Calculated properties

Ba$_{2}$TiPbO$_{6}$ in No. 38 (-4.5% uniaxial strain parallel to [100]) was studied in r²SCAN+rVV10, where its average volume per atom equals 14 A^3/atom. Within DFT-r2SCAN, ordered Sc$_{0.75}$In$_{0.25}$N in No. 12 (ordered, space group C2/m, 42% unlike pairs) is found to have an average volume per atom of 12 A^3/atom. Within DFT-PBE, trisodium arsenide (Na$_{3}$As) in No. 225 is found to have an average volume per atom of 23 A^3/atom. Experimentally, Na3As (P63/mmc) has a volume of 25.17 Å³/atom (diffraction). Within DFT (LDA), wurtzite gallium monoarsenide in No. 186 (-1.5% uniaxial strain parallel to [11$\bar{2}$0]) is found to have an average volume per atom of 22 A^3/atom. Measurements on unstrained GaAs (F-43m) find a volume of 22.59 Å³/atom (diffraction). Within DFT (LDA), AgCuBr2 in P3m1 is found to have an average volume per atom of 24 A^3/atom. θ-Al2O3 in C2/m was studied in DFT-PBEsol, where its average volume per atom equals 9 A^3/atom. Measurements on Al2O3 (C2/m) find a volume of 9.37 Å³/atom (diffraction). Within PET-OMat-S (machine-learned potential), ordered Cd$_{0.5}$Hg$_{0.5}$S$_{0.5}$Te$_{0.5}$ in No. 160 is found to have an average volume per atom of 32 A^3/atom. Within DFT-PBEsol, Al$_{3}$P$_{2}$Sb in No. 156 is found to have an average volume per atom of 23 A^3/atom.